* orthorhombic CeTcSi (space group Pnma, #62): r2SCAN meta-GGA volume 18 Å³ per atom
* tetragonal Fe2Pt9Cu (space group P4/mmm, #123): r2SCAN meta-GGA volume 15 Å³ per atom
* HfCoRhPt (space group Pmmm): r2SCAN meta-GGA volume 15 Å³ per atom
* rhombohedral Pr5Co2B6 (space group R-3m, #166): r2SCAN meta-GGA volume 17 Å³ per atom [lab value: volume = 16.35 Å³/atom (diffraction)]
* NbNiAl (space group Amm2): r2SCAN meta-GGA volume 14 Å³ per atom
* orthorhombic YTi (space group Pbcm, #57): r2SCAN meta-GGA volume 26 Å³ per atom
* monoclinic CsBe2P3O10 (space group C2/c, #15): r2SCAN meta-GGA volume 14 Å³ per atom
* La2MgRuO6 (space group R-3): r2SCAN meta-GGA volume 12 Å³ per atom
* triclinic C4H6CdO6 (space group P-1, #2): r2SCAN+rVV10 volume 10 Å³ per atom
* tetragonal Li2CaLuF8 (space group I-4, #82): r2SCAN meta-GGA volume 12 Å³ per atom
* monoclinic Tl2SrI8 (space group C2/m, #12): r2SCAN+rVV10 volume 47 Å³ per atom
* monoclinic VHBr4 (space group C2/c, #15): r2SCAN+U+rVV10 volume 29 Å³ per atom
* RbTl2CrBr6 (space group R-3): r2SCAN+U+rVV10 volume 34 Å³ per atom
* monoclinic ZnIn6Ga3 (space group P21/c, #14): r2SCAN meta-GGA volume 23 Å³ per atom
* monoclinic Rb2Tl2ZnF6 (space group C2/m, #12): r2SCAN meta-GGA volume 21 Å³ per atom
* monoclinic Y2Ag3SnSe6 (space group C2/m, #12): r2SCAN meta-GGA volume 24 Å³ per atom
* orthorhombic Ba4Ir (space group Cmmm, #65): r2SCAN+rVV10 volume 51 Å³ per atom
* tetragonal Li2CuI4 (space group P-42m, #111): r2SCAN+rVV10 volume 33 Å³ per atom
* tetragonal Na6PoO5 (space group I4mm, #107): r2SCAN meta-GGA volume 14 Å³ per atom
* LaFeSi (space group Pnma): r2SCAN meta-GGA volume 20 Å³ per atom
* monoclinic Ra2BiCmO6 (space group C2/m, #12): r2SCAN meta-GGA volume 17 Å³ per atom
* orthorhombic Nd2HfS5 (space group Pnma, #62): r2SCAN meta-GGA volume 21 Å³ per atom
* tetragonal YOF: r2SCAN meta-GGA volume 14 Å³ per atom [lab value: YOF (R-3m): volume = 13.10 Å³/atom (diffraction)]
* trigonal KCdAcCl6 (space group P-31c, #163): r2SCAN+rVV10 volume 32 Å³ per atom